{"compound": "ordered Zn0.25Cd0.75S0.5Se0.5", "space_group": "No. 6", "method": "PBEsol", "remark": "doubtful: it includes the strain energy of another functional's geometry", "E_form [eV per atom]": -0.59}
{"compound": "silica (SiO2)", "space_group": "No. 9", "experimental value": "formation enthalpy = -3.135 eV/atom (298.15 K, assessed thermochemical data)", "method": "WC", "remark": "doubtful: it includes the strain energy of another functional's geometry", "E_form [eV per atom]": -2.84}